| crystal | symmetry | case | theory | remark | highest zone-center phonon frequency [cm-1] | measured |
|---|---|---|---|---|---|---|
| NbPtTa2 | Fm-3m | - | SevenNet-0 (machine-learned potential) | without LO-TO splitting | 144 | - |
| TiWC | I41md | - | DFT-PBEsol | without LO-TO splitting | 770 | - |
| Y4PAsBiSb | P2/m | - | DFT (r2SCAN) | without LO-TO splitting | 249 | - |
| HfO4Si | P6_3mc | - | GAM | without LO-TO splitting | 1102 | HfO4Si (I41/amd): highest zone-centre phonon = 1022 cm⁻¹ (powder, Raman spectroscopy) |
| RbNa4CuO2Se | P4/mmm | on the lattice of KNa4CuO2Se | r²SCAN+D3(BJ) | without LO-TO splitting | 715 | - |
| CsI2Li | P4/nmm | +3% uniaxial strain along [001] | DFT-PBEsol | without LO-TO splitting | 313 | - |
| Cl6Cs2InLi | P-3m1 | +1.5% uniaxial strain along [1-100] | hybrid DFT (HSE06) | without LO-TO splitting | 324 | unstrained Cl6Cs2InLi (R-3m): highest zone-centre phonon = 321 cm⁻¹ (powder, Raman) |
| In5NP2As2 | R3m | -2.4% biaxial strain in the (0001) plane | vdW-DF3-opt1 | without LO-TO splitting | 495 | - |
| AlCoNiTi | F-43m | - | DFT (r2SCAN) | doubtful: a missing or small moment may come from starting with too little spin, or none; without LO-TO splitting | 342 | - |
| MoPt | Amm2 | - | MACE-MPA-0 (machine-learned potential) | without LO-TO splitting | 149 | - |
| HfTaZnGa | I-4m2 | - | DFT (r2SCAN) | without LO-TO splitting | 218 | - |
| Mo2S2SeTe | Cm | +1% biaxial strain in the (100) plane | HSE06+D3(BJ) | without LO-TO splitting | 456 | - |
| AgAl3Bi2Te2 | P-4m2 | - | DFT (r2SCAN) | without LO-TO splitting | 328 | - |
| InO3Y | Pnma | -0.8% biaxial strain in the (010) plane | r²SCAN+D3(BJ) | without LO-TO splitting | 651 | unstrained InO3Y (P63cm): highest zone-centre phonon = 611 cm⁻¹ (powder, 295 K, Raman) |
| NbPt2S2Se4 | P3m1 | - | rVV10 | without LO-TO splitting | 318 | - |
| CuIn3Mg3Ni2 | P-62m | - | MACE-MPA-0 (machine-learned potential) | without LO-TO splitting | 252 | - |